| Compound | Symmetry | Case | Functional | Calculated band gap [eV] | expt. |
|---|---|---|---|---|---|
| InYAl2N4 | P3m1 | - | PBE | 1.4 | - |
| MoWN2 | P3m1 | - | LAK | 0.0 | - |
| WCo7 | P4/mmm | - | PBEsol | 0.0 | - |
| Ba2ZrTiO6 | Fm-3m | +1% strain applied along the [110] axis | PBE0+D3(BJ) | 4.6 | unstrained Ba2ZrTiO6 (alloy, Pm-3m): band gap = 3.3 eV (diffuse reflectance) |
| NbSeTe | - | freestanding sheet, in the ReSeTe lattice | PBE | 0.0 | - |
| Ni2Cu3 | C2/m | - | LAK | 0.0 | - |
| Zn4SSe2Te | P3m1 | - | HSE03 | 1.2 | - |
| hexagonal InN | - | +1.5% biaxial strain parallel to (10-10), zero out-of-plane strain | PBE | 0.0 | unstrained InN (P63mc): band gap = 0.67 eV (direct) |
| BaMg2Sb2 | P-3m1 | - | HSE06 | 1.4 | - |
| Sn3Zr2TiO9 | Amm2 | - | PBE0 | 3.8 | - |
| Ge2HfTiO8 | Immm | - | PBE | 1.4 | - |
| ScAlN2 | C2/m | - | LDA | 0.7 | - |